DFT results

Within hybrid DFT (HSE06), monoclinic Mo<sub>2</sub>Te<sub>6</sub>W (C2/m) (+2.4% biaxial (001) strain at constant perpendicular cell length) is found to have a computed band gap of 0.00 eV. Within DFT (r2SCAN), orthorhombic O<sub>6</sub>Pt<sub>3</sub>Re (Cmmm) (remark: doubtful) is found to have a computed band gap of 0.00 eV. Within PBE0-1/3, triclinic C<sub>6</sub>H<sub>14</sub>N<sub>4</sub>O<sub>4</sub>S<sub>2</sub> (P-1) (pressurized to 1 GPa) is found to have a computed band gap of 5.08 eV. trigonal Mg<sub>3</sub>S<sub>2</sub>Te (P-3m1) was studied in optPBE-vdW, where its computed band gap equals 0.24 eV. Within HSE06+D3, monoclinic AlGaSe<sub>2</sub> (Cm) is found to have a computed band gap of 2.15 eV. Within hybrid DFT (HSE06), In3GaAl4SbAs7 (Pm) is found to have a computed band gap of 0.78 eV. Within hybrid DFT (HSE06), trigonal Ag<sub>2</sub>Cu<sub>3</sub>PdSn<sub>6</sub> (P3m1) is found to have a computed band gap of 0.00 eV. orthorhombic BiGeSe<sub>2</sub>Y<sub>4</sub> (Imma) was studied in DFT (r2SCAN), where its computed band gap equals 0.00 eV. Within M06-HF, orthorhombic Al<sub>3</sub>N<sub>4</sub>Sc (Amm2) (chemically ordered, Amm2) is found to have a computed band gap of 9.59 eV. tetragonal Cd<sub>2</sub>MgO<sub>5</sub>Zn<sub>2</sub> (I-4m2) ((001)-plane biaxial strain: -1.6%) was studied in hybrid DFT (HSE06), where its computed band gap equals 1.90 eV. TaVSSe3 (P3m1) (on the lattice of TaSnSSe3) was studied in BEEF-vdW, where its computed band gap equals 0.00 eV. Within PBEsol+DMFT, rhombohedral AgCo<sub>4</sub>Ga<sub>2</sub>Ni (R-3m) is found to have a computed band gap of 0.00 eV. triclinic Ag<sub>5</sub>Sn<sub>2</sub> (P-1) was studied in hybrid DFT (HSE06), where its computed band gap equals 0.00 eV. monoclinic AlCu<sub>4</sub>InS<sub>6</sub> (Cm) (+2% [001] uniaxial strain, lateral dimensions fixed) was studied in HISS, where its computed band gap equals 0.00 eV. Within TM, tetragonal Fe<sub>3</sub>Pd<sub>4</sub>RuSc<sub>8</sub> (I4/mmm) is found to have a computed band gap of 0.00 eV. orthorhombic C<sub>4</sub>H<sub>10</sub>N<sub>2</sub>O<sub>4</sub> (P2<sub>1</sub>2<sub>1</sub>2<sub>1</sub>) ((001)-plane biaxial strain: -1.5%) was studied in DFT (LDA), where its computed band gap equals 4.74 eV. As measured, unstrained C4H10N2O4 (P212121) has an optical gap of 5.1 eV (single crystal, UV-vis absorbance and diffuse reflectance edge). CaZnAsI (R-3m) (+1.8% shear strain between [1-100] and [0001]) was studied in r2SCAN+D4, where its computed band gap equals 1.06 eV. Within hybrid DFT (HSE06), Ca3SiO (Pnma) (-2.25% uniaxial strain along [100], other dimensions held) is found to have a computed band gap of 0.57 eV. As measured, unstrained Ca3SiO (Pnma) has a band gap of 0.87 eV (powder, diffuse reflectance). tetragonal FeRhTi<sub>4</sub> (P4/mmm) was studied in AM05, where its computed band gap equals 0.00 eV. tetragonal Cd<sub>2</sub>Hg<sub>2</sub>MgSe<sub>5</sub> (I-4m2) ((001)-plane biaxial strain: -0.8%) was studied in hybrid DFT (HSE06), where its computed band gap equals 0.96 eV. Within v2-sregTM, monoclinic C<sub>14</sub>H<sub>18</sub>Cu<sub>2</sub>Cl<sub>4</sub>N<sub>2</sub> (C2/m) (using the C<sub>14</sub>H<sub>18</sub>Au<sub>2</sub>Cl<sub>4</sub>N<sub>2</sub> cell parameters) is found to have a computed band gap of 0.22 eV. Within vdW-DF, rhombohedral AuCu<sub>2</sub>GaLu<sub>4</sub> (R-3m) (using the Sc<sub>4</sub>AuCu<sub>2</sub>Ga cell parameters) is found to have a computed band gap of 0.00 eV. ScNb3C2P2 (P3m1) (+0.5% uniaxial strain along [1-100]) was studied in hybrid DFT (HSE06), where its computed band gap equals 0.00 eV. Within WC, In2B2As3Sb (Fmm2) is found to have a computed band gap of 0.00 eV.